First-principles data

LiBiO<sub>3</sub> (R-3c, No. 167) by GGA-PBEsol (remark: doubtful) → average electronic part of the relative permittivity 6.870
Ta2VN3 (P-6) by DFT-LDA (remark: doubtful) → DOS within ~0.2 eV of E<sub>F</sub> 0.186 states/eV per atom
K<sub>2</sub>SrCdSb<sub>2</sub> (Pmc2<sub>1</sub>, No. 26) by PET-MAD-S 1.6 (machine-learned potential) (remark: without LO-TO splitting) → highest-frequency Γ mode without LO–TO splitting 158 cm^-1
face-centered cubic Mo by AM05 → DOS within ~0.2 eV of E<sub>F</sub> 1.239 states/eV per atom, ⟨v<sub>F</sub>⟩ 5.628 10⁵ m/s, total energy with respect to the body-centered cubic phase 444.3 meV/atom
Pb<sub>3</sub>MgSe<sub>4</sub> (R-3m, No. 166) by PET-MAD-S 1.6 (machine-learned potential) → bulk modulus K 51 GPa
Heusler Co2MnSi (Fm-3m), +6.75% shear strain between [110] and [001] by r²SCAN → net spin moment 1.25 Bohr magnetons per atom [experiment: unstrained Co2MnSi (Fm-3m): saturation moment per atom 1.225 μB]
TiAl (P-6m2, No. 187), (0001)-plane biaxial strain: +2%, cell clamped out of plane by EAM (force field) → strain energy E<sub>s</sub> 9.392 meV/atom, average in-plane stress (tensile positive) 4.282 GPa
ordered Sn<sub>0.5</sub>Ge<sub>0.25</sub>Si<sub>0.25</sub>O<sub>2</sub> (C2, No. 5) by GGA-PBEsol → conduction-band effective mass 0.46 m₀
Mg2SnPCl3 (P4/mmm) by SevenNet-l3i5 (machine-learned potential) → ΔH<sub>f</sub> -1.11 eV/atom
LaBiAl<sub>2</sub>O<sub>6</sub> (I-42m, No. 121), -0.75% strain applied along the [100] axis by r²SCAN (remark: doubtful) → hole effective mass m<sub>h</sub>* harmonically averaged over directions 1.200 m₀
TaAl (P4/mmm) by GGA-PBE (remark: doubtful: it includes the strain energy of another functional's geometry) → energy per atom referenced to the C2/m structure -106.5 meV/atom
CuAu-ordered CuInSe<sub>2</sub>, +3% [001] uniaxial strain, lateral dimensions fixed by PET-OMat-S (machine-learned potential) → lowest zone-center optical phonon frequency (negative if imaginary) 53.21 cm^-1
B2 FeCo (Pm-3m) by GGA-PBEsol → in-plane Drude plasma frequency 6.386 eV, c-axis unscreened plasma energy 6.388 eV, ab-plane ρ × λ 7.118 10⁻¹⁶ Ω m², c-axis resistivity–mean free path product 7.138 10⁻¹⁶ Ω m²
ordered Hf<sub>0.5</sub>Zr<sub>0.5</sub>NbN<sub>2</sub> (Pmm2, No. 25), -1% (001) biaxial strain by GGA-PBEsol → atomic volume 10.8 A^3/atom
wurtzite InSb by AM05 → lowest zone-center optical phonon frequency (negative if imaginary) 31.43 cm^-1
zinc-blende HfC (F-43m), +2.4% uniaxial strain along [111] by SevenNet-l3i5+D3(BJ) (machine-learned potential) (remark: without LO-TO splitting) → highest-frequency Γ mode without LO–TO splitting 482 cm^-1
RbPbI<sub>2</sub>Br (Pmmm, No. 47), P21/m symmetry prior to optimization by B3LYP → calculated band-gap energy 3.27 eV
AlB3N4 (P-6m2), at 8 GPa by PBE0 → calculated minimum direct band gap 5.743 eV
Ba<sub>2</sub>SrTi<sub>3</sub>O<sub>9</sub> (P-3m1, No. 164) by r²SCAN+rVV10 → hole effective mass m<sub>h</sub>* harmonically averaged over directions 1.167 m₀
WRuO4 (P-6m2) by PBE+D3(BJ) → DOS within ~0.2 eV of E<sub>F</sub> 0.625 states/eV per atom, spin polarisation of the electronic states near the Fermi level 26.86 %, maximum spin magnetic moment on a single atom 0.432 Bohr magnetons
4H-GaSe, (0001)-plane biaxial strain: +4.5%, cell clamped out of plane by PBE+D3 (remark: doubtful: the gap is so narrow that the bands may be crossed or inverted) → calculated band-gap energy 0.03 eV [experiment: GaSe (P63mc): band gap 3.5 eV (film, 1 layer, 77 K, scanning tunnelling spectroscopy)]
Li<sub>6</sub>S<sub>2</sub>HBr (C2, No. 5) by optB88-vdW (remark: doubtful: it includes the strain energy of another functional's geometry) → ΔH<sub>f</sub> -1.26 eV/atom
wurtzite CdTe (P63mc) by DFT-LDA → atomic volume 33.5 A^3/atom [experiment: CdTe (F-43m): volume 34.01 Å³/atom (diffraction)]
BaSr<sub>2</sub>Hf<sub>3</sub>O<sub>9</sub> (P-3m1, No. 164) by GGA-PBE (remark: doubtful: it includes the strain energy of another functional's geometry) → ΔH<sub>f</sub> -3.38 eV/atom
Fe<sub>3</sub>Co<sub>4</sub>PtPd<sub>4</sub> (Pmm2, No. 25) by vdW-DF-C09 → net spin moment 1.43 Bohr magnetons per atom
ordered InSb<sub>0.25</sub>As<sub>0.5</sub>P<sub>0.25</sub> (P-42m, No. 111), -3% (110) biaxial strain by SevenNet-0 (machine-learned potential) → strain energy E<sub>s</sub> 10.57 meV/atom, average in-plane stress (tensile positive) -1.861 GPa
ZnGeN<sub>2</sub> (P2<sub>1</sub>/c, No. 14) by GGA-PBEsol → ΔH<sub>f</sub> -0.25 eV/atom
CaLaAlO<sub>4</sub> (I4mm, No. 107), lattice parameters set to SrLaAlO<sub>4</sub> values by SevenNet-l3i5 (machine-learned potential) (remark: without LO-TO splitting) → highest-frequency Γ mode without LO–TO splitting 611 cm^-1
ScBi<sub>2</sub>FeO<sub>6</sub> (R3, No. 146) by GGA-PBEsol (remark: not the ground state) → Debye temperature derived from elastic moduli 332.0 K
SnSiO4 (Cmmm), at 2 GPa by GGA-PBE → unit-cell parameter a 6.307 Å, cell length b 6.478 Å, cell parameter along the c axis 2.970 Å, ρ<sub>calc</sub> 5.770 g/cm3, average nearest-neighbor distance 1.848 Å, minimum first-shell coordination distance d<sub>min</sub> of Sn 2.030 Å
ordered In<sub>0.5</sub>Al<sub>0.5</sub>P (P3m1, No. 156), +1% (0001) biaxial strain by GFN1-xTB (tight binding) → atomic volume 24.3 A^3/atom
IrO2 (P42/mnm) by GGA-PBEsol → DOS within ~0.2 eV of E<sub>F</sub> 0.473 states/eV per atom